DFT results

crystal  space group  system  functional  result  experimental value
Cs3NiO6  P-1, no. 2  -  PBE0  Eg^PBE0 2.84 eV  -
CsAuF4  Pm-3m  -  r2SCAN  calculated smallest direct gap 3.18 eV  -
AlLaH6  R-3m, no. 166  -  HSE06  magnetic moment per atom 0.00 μ_B/atom  -
ilmenite cobalt titanate  -  -  r²SCAN+U+rVV10  calculated smallest direct gap 2.88 eV  -
Lu2CSb  P63/mmc, no. 194  -  r2SCAN  ρ 9.95 g/cc; decomposition energy ΔEd (compound minus competing phases) 25 meV per atom; cohesive energy Ec 5.54 eV per atom; N(EF) 0.26 per eV per atom  -
VTaSr2O6  C2/m, no. 12  -  PBE  E_f -2.88 eV per atom  -
Ti3CrC4  Pm-3m  -  r2SCAN  ρ 5.15 g/cc; decomposition energy ΔEd (compound minus competing phases) 78 meV per atom; cohesive energy Ec 6.66 eV per atom; N(EF) 0.73 per eV per atom  -
TaNF  C2  -  r2SCAN  E_f -2.06 eV per atom  -
Al4RhCeSi2  P4/mmm, no. 123  -  r2SCAN  E_f -0.67 eV per atom  -
SnTl2Sb2Se6  P-3, no. 147  -  r²SCAN+rVV10  modulus of elasticity in shear 14 GPa; elastic modulus (E) 37 GPa  -
CrNaSe2  Fd-3m, no. 227  -  PBE  maximum local moment m_max 2.93 μ_B; spontaneous magnetization 0.42 T; E(lowest non-FM order) − E(FM) 27 meV per magnetic atom  CrNaSe2 (R-3m): ordered moment 2.36 μB (for Cr, powder neutron diffraction), saturation moment per atom 0.75 μB (single crystal, in a saturating field, 2 K, SQUID magnetometry)
CsZn4P3  P4/mmm  gap: HSE06, wavelength: 589, thickness: 500  an independent-particle absorption spectrum (r²SCAN, shifted to HSE06's gap)  calculated absorption onset relative to the band gap 1.36 eV; polarization-dependent absorption edge shift 0.16 eV; abs. coeff. (589 nm) 0.58 per μm; maximum theoretical power conversion efficiency (PCE) of a solar absorber layer 500 nm thick 11.3 %; real part of the complex refractive index at 589 nm 3.27; Δn at 589 nm 0.139  -
Ni2ScSi3  I4/mmm, no. 139  -  r2SCAN  magnetic moment per atom 0.06 μ_B/atom  -
vacancy-ordered double perovskite rubidium hexachlorozirconate  Fm-3m, no. 225  -  HSE06  calculated smallest direct gap 4.90 eV  -
HeCdV2O6  C2/m  -  r²SCAN+rVV10  modulus of elasticity in shear 31 GPa; elastic modulus (E) 75 GPa  -
AcTh2H6  I4/mmm  -  r²SCAN+rVV10  ρ 8.82 g/cc; decomposition energy ΔEd (compound minus competing phases) -7 meV per atom; cohesive energy Ec 4.04 eV per atom; N(EF) 0.20 per eV per atom  -
Fe3IrF12  R-3c  -  r²SCAN+U  V/N 12.4 Å³/atom  -
OsRa2NaO6  Fm-3m, no. 225  pH: 7  a Pourbaix diagram (r²SCAN, with tabulated energies of ions and oxides)  Pourbaix decomposition energy at pH 7 and 1.23 V 0.29 eV per atom; proportion of atoms other than O and H forming aqueous or gaseous species at 1.23 V and pH 7 100 %; volume ratio of oxygen-containing solid products to the parent phase at pH 7 and 1.23 V 0.0  -
MgBeO2  P-4m2  -  r2SCAN  E_f -2.75 eV per atom  -
NbHf2InO8  P2, no. 3  -  r²SCANh  magnetic moment per atom 0.00 μ_B/atom  -
Sn2Hf5S12  C2/m, no. 12  -  PBE  V/N 26.3 Å³/atom  -
Ta2BaSe4  Cmm2, no. 35  -  r²SCAN+rVV10  ρ 7.81 g/cc; decomposition energy ΔEd (compound minus competing phases) 33 meV per atom; cohesive energy Ec 5.55 eV per atom  -
RbMoBr3  C2/c  -  r²SCAN+U+rVV10  E_f -1.20 eV per atom  -
Ti10Sn7  P-31m  -  r2SCAN  E_f -0.39 eV per atom  -